Computed values

| Crystal | Space group | System | Functional | Remark | Result | expt. |
|---|---|---|---|---|---|---|
| rhombohedral LaGaO₃ | - | - | MS0 | - | volume 11.9 Å³ per atom | volume 11.91 Å³/atom (diffraction) |
| FeNi₃Pt₄ | No. 139 | - | EAM (force field) | - | elastic constant C44 88.03 GPa; Poisson's ratio (Hill average) 0.381; longitudinal speed of sound in a polycrystal 4.152 km/s; transverse speed of sound in a polycrystal 1.822 km/s; elastic Debye temperature 262.8 K | - |
| BaNa₂GeSSe₃ | No. 8 | +2% biaxial strain in the (001) plane | GLLB-SC | - | electron effective mass 0.56 electron masses | - |
| BaCaZn₂ | No. 160 | - | r2SCAN+SOC | - | theoretical band gap 0.00 eV | - |
| Fe3Au2 | P4/mmm | on the lattice of Fe3Ni2 | DFT (r2SCAN) | - | density of states within about 0.2 eV of the Fermi level 0.622 states/eV per atom; spin polarisation near the Fermi level -64.71 %; largest spin moment on one atom 2.826 μB | - |
| LiCa₂AgCl₆ | No. 146 | -1% biaxial strain in the (0001) plane | DFT-PBEsol | - | volume 23.5 Å³ per atom | - |
| SC16 GaAs | Pa-3 | -1% uniaxial strain along [110] | DFT (r2SCAN) | - | density 5.729 g/cm³; mean distance to the nearest neighbour 2.411 Å; shortest distance from As to its first shell of neighbours 2.410 Å; longest distance from As to its first shell of neighbours 2.510 Å; mean transverse strain 0.216 % | unstrained GaAs (cubic, F-43m): density 5.32 g/cm³ (298 K) |
| Fe₂P₂O₇ | No. 12 | +1% uniaxial strain along [010] | PBEsol+U+SOC | doubtful: this method may have relaxed the cell to another structure than the given one | theoretical band gap 0.48 eV | - |
| LiMgLa₂Co₂Si₄ | No. 21 | - | hybrid DFT (HSE06) | doubtful: it includes the strain energy of another functional's geometry | formation energy -0.58 eV per atom | - |
| InAlO₃ | No. 161 | -0.5% biaxial strain in the (0001) plane | GW (G0W0@r2SCAN) | - | theoretical band gap 4.59 eV | - |
| In₂AlGaP₂As₂ | No. 1 | - | B3LYP | - | theoretical band gap 1.64 eV | - |
| cubic ReO₃ | - | - | PET-MAD-S 1.6 (machine-learned potential) | - | volume 13.1 Å³ per atom | volume 13.02 Å³/atom (diffraction) |
| CO2 | C2/m | - | SevenNet-0 (machine-learned potential) | - | formation energy -0.84 eV per atom | - |
| Mg₂GeSiP₄ | No. 82 | - | SCAN+rVV10 | - | theoretical smallest direct gap 1.689 eV | - |
| Li3AuS2 | R32 | - | DFT-PBEsol | without LO-TO splitting | highest zone-center phonon 482 cm⁻¹ | - |
| CsCl-type CuTi | - | - | PET-OMat-S (machine-learned potential) | - | longitudinal speed of sound in a polycrystal 5.206 km/s; transverse speed of sound in a polycrystal 2.406 km/s; elastic Debye temperature 330.6 K | Cu0.5Ti0.5 (alloy, amorphous): Debye temperature 326 K (calorimetric, melt-spun ribbon, from low-temperature T^3 term, pulse calorimetry) |